First-principles data

## Ba2TiTaO6 (space group P4/mmm), +2.25% shear strain between [100] and [001]
r2SCAN results
average DOS within approximately ±0.2 eV of the Fermi level: 0.233 states/eV per atom
E_strain: 2.230 meV/atom
shear stress τ: 2.410 GPa

## TaWMo2Si8 (space group Pmmm, #47), +1.5% biaxial strain in the (100) plane
PBEsol results
volume per atom: 13.8 A^3/atom

## BaSrZr2O6 (space group Pmm2), +1.5% biaxial strain in the (001) plane
PBEsol results
calculated lowest direct band-gap energy E_dir: 3.337 eV

## B2 FeRh (space group Pm-3m, #221)
r2SCAN results
volume per atom: 13.4 A^3/atom
experiment: volume = 13.41 Å³/atom (diffraction)

## MgZn3O4 (space group I-42m, #121), -3% biaxial strain in the (100) plane
PBE results
lattice parameter c: 8.949 angstrom
ρ_calc: 4.907 g/cc
⟨dNN⟩: 1.980 angstrom
minimum distance from O to its nearest neighbors: 1.973 angstrom
longest O–X distance (X = first-shell neighbor): 1.993 angstrom
(100) out-of-plane strain: 4.165 %

## MoTe2, isolated sheet
rev-vdW-DF2 results
ionization energy: 5.09 eV

## AlBN2 (space group Aem2, #39)
r²SCAN+rVV10 results
unit cell dimension a: 5.783 angstrom
unit-cell edge length b: 5.923 angstrom
lattice parameter c: 4.712 angstrom
ρ_calc: 2.708 g/cc
⟨dNN⟩: 1.546 angstrom

## Ga2InAl2N5 (space group R3m, #160)
PBEsol results
remark: doubtful
mh* (harmonic average over directions): 0.814 m0

## Pb2HfTiO6 (space group R3m)
SevenNet-0 (machine-learned potential) results
ΔE relative to P4/mmm: -28.12 meV/atom

## WMoGe2Si2 (space group Cm, #8), +2% biaxial strain in the (001) plane
PET-OMat-S (machine-learned potential) results
E_strain: 15.22 meV/atom
mean in-plane stress σ∥ (positive = tensile): 8.037 GPa

## TiMoSi4 (space group Amm2, #38), -1.2% biaxial strain in the (100) plane
PBEsol results
volume per atom: 13.8 A^3/atom

## Ga-I, +2.4% biaxial strain in the (100) plane
PBE+rVV10L results
volume per atom: 20.3 A^3/atom
experiment: unstrained Ga (Cmce): volume = 19.59 Å³/atom (diffraction)

## TaSi3C4 (space group P3m1, #156), +1.6% uniaxial strain along [0001]
r2SCAN results
calculated electronic band gap: 0.00 eV

## BaTi2SnS6 (space group P4/mmm, #123), at 0.5 GPa
PBE results
remark: doubtful
average DOS within approximately ±0.2 eV of the Fermi level: 0.248 states/eV per atom

## La2MnScO6 (space group P4/mmm, #123), at 3 GPa
PBEsol results
magnetic moment: 0.33 μB per atom

## Li4NbO4 (space group I4/m, #87), +3% biaxial strain in the (001) plane
PET-OMat-S (machine-learned potential) results
volume per atom: 11.3 A^3/atom

## MgFe2O4 (space group I41/amd), -0.8% uniaxial strain along [100]
PBEsol results
volume per atom: 10.7 A^3/atom
experiment: unstrained MgFe2O4 (P4122): volume = 9.98 Å³/atom (diffraction)

## hexagonal GaN, +1.2% uniaxial strain along [1-100]
PBEsol results
unit cell dimension a: 3.207 angstrom
lattice parameter c: 5.173 angstrom
ρ_calc: 6.083 g/cc
⟨dNN⟩: 1.948 angstrom
minimum distance from Ga to its nearest neighbors: 1.948 angstrom
longest Ga–X distance (X = first-shell neighbor): 1.954 angstrom
experiment: GaN (wurtzite, P63mc): a = 3.189, c = 5.186 Å (single crystal, 5e+19 carriers per cm³, 298 K, high-pressure grown platelets); unstrained GaN (P63mc): density = 6.1 g/cm³ (298 K)

## tetragonal zircon BiVO4 (space group I41/amd, #141), at 12 GPa
PBEsol results
unit cell dimension a: 7.068 angstrom
lattice parameter c: 6.315 angstrom
ρ_calc: 6.820 g/cc
⟨dNN⟩: 1.795 angstrom
minimum distance from O to its nearest neighbors: 1.697 angstrom
longest O–X distance (X = first-shell neighbor): 1.697 angstrom
experiment: BiVO4 (dreyerite, I41/amd) at ambient pressure: density = 6.25 g/cm³ (X-ray); BiVO4 (I41/amd) at ambient pressure: a = 7.303, c = 6.584 Å (diffraction)

## HfTiS2Se2, isolated sheet, +1.5% uniaxial strain along a shortest lattice vector, other dimensions held
HSE06 results
calculated lowest direct band-gap energy E_dir: 0.976 eV

## Y2GaScN4 (space group P3m1, #156), at 3 GPa
PBE results
volume per atom: 15.1 A^3/atom

## Pt3PdSi4 (space group Pm, #6), -2% uniaxial strain along [100]
PBE results
unit cell dimension a: 5.534 angstrom
unit-cell edge length b: 3.625 angstrom
lattice parameter c: 6.053 angstrom
ρ_calc: 10.99 g/cc
⟨dNN⟩: 2.433 angstrom
minimum distance from Si to its nearest neighbors: 2.423 angstrom

## InGaAl2O6 (space group Cm), +4.5% biaxial strain in the (010) plane, other dimensions held
MACE-MPA-0 (machine-learned potential) results
E_strain: 45.94 meV/atom
mean in-plane stress σ∥ (positive = tensile): 13.06 GPa

## FeMoAs2 (space group Pmn21, #31), -4.5% biaxial strain in the (100) plane, other dimensions held
PBE results
average DOS within approximately ±0.2 eV of the Fermi level: 0.496 states/eV per atom
spin polarization around the Fermi energy: -56.03 %
largest on-site spin moment: 1.718 μ_B
E_strain: 78.74 meV/atom
mean in-plane stress σ∥ (positive = tensile): -20.35 GPa